At the SevenNet-l3i5 (machine-learned potential) level, orthorhombic TiPtZn (space group Cmcm) shows a lowest optical phonon at the zone centre (negative if imaginary) of 47.11 cm⁻¹. According to DFT-r2SCAN, Mg3Zn3Se5Te (space group P3m1) has a lowest optical phonon at the zone centre (negative if imaginary) of 27.78 cm⁻¹. According to DFT-PBEsol, tetragonal ordered Sc0.75In0.25N (space group I4/mmm) has a lowest optical phonon at the zone centre (negative if imaginary) of 169.2 cm⁻¹, a mean lattice thermal conductivity at 300 K of 16.37 W/(m K), a lattice thermal conductivity across the c axis at 300 K of 17.21 W/(m K), a lattice thermal conductivity along the c axis at 300 K of 14.68 W/(m K) and a mean lattice thermal conductivity at 300 K with a single isotope of each element of 16.38 W/(m K). At the DFT (LDA) level, orthorhombic ordered SnPbS0.5SeTe0.5 (space group Pmm2) shows a lowest optical phonon at the zone centre (negative if imaginary) of -26.45 cm⁻¹. At the DFT-PBEsol level, tetragonal LiMg2NS (space group P4/mmm) shows a lowest optical phonon at the zone centre (negative if imaginary) of 88.14 cm⁻¹, an onset of strong absorption (10 per μm) of 3.150 eV, a reflectance at 589 nm of 22.68 %, a refractive index at 589 nm of 2.818, an extinction coefficient at 589 nm of 0.009 and a refractive index at 193 nm of 2.321. According to DFT-PBEsol, tetragonal Ti2NbSi2 (space group P4/mbm) (-1.5% [110] uniaxial strain) has a lowest optical phonon at the zone centre (negative if imaginary) of 118.4 cm⁻¹. According to PET-OMAD-S (machine-learned potential), orthorhombic Au5Ag (space group Cmmm) (+0.5% [010] uniaxial strain) has a lowest optical phonon at the zone centre (negative if imaginary) of 66.99 cm⁻¹. At the PET-OMat-S (machine-learned potential) level, AlN (+0.5% [0001] uniaxial strain) shows a lowest optical phonon at the zone centre (negative if imaginary) of 232.7 cm⁻¹, a mean lattice thermal conductivity at 300 K of 269.9 W/(m K), a lattice thermal conductivity across the c axis at 300 K of 278.4 W/(m K), a lattice thermal conductivity along the c axis at 300 K of 253.0 W/(m K) and a mean lattice thermal conductivity at 300 K with a single isotope of each element of 270.2 W/(m K). In experiments on unstrained AlN (P63mc), the thermal conductivity is 285 W/(m K) (295 K) and the thermal conductivity is 170 W/(m K) (packaging material). In experiments on unstrained AlN (hexagonal, P63mc), the thermal conductivity is 285 W/(m K). At the DFT-r2SCAN level, zinc-blende MgSe (space group F-43m) (+1.2% biaxial strain in the (001) plane) shows a lowest optical phonon at the zone centre (negative if imaginary) of 267.4 cm⁻¹, a mean lattice thermal conductivity at 300 K of 27.30 W/(m K), a lattice thermal conductivity across the c axis at 300 K of 27.39 W/(m K), a lattice thermal conductivity along the c axis at 300 K of 27.12 W/(m K) and a mean lattice thermal conductivity at 300 K with a single isotope of each element of 30.39 W/(m K). According to r2SCAN+rVV10, TiGeS2Se2 (space group P-3m1) has a lowest optical phonon at the zone centre (negative if imaginary) of 22.60 cm⁻¹. According to EAM (force field), tetragonal WPtAg (space group P4/nmm) ((001) in-plane biaxial strain of +2.4%, no out-of-plane cell relaxation) has a lowest optical phonon at the zone centre (negative if imaginary) of 37.28 cm⁻¹. According to DFT-r2SCAN, tetragonal Co2Ni3Ag (space group P4/mmm) (-1.5% biaxial strain parallel to (001)) has a lowest optical phonon at the zone centre (negative if imaginary) of 82.30 cm⁻¹.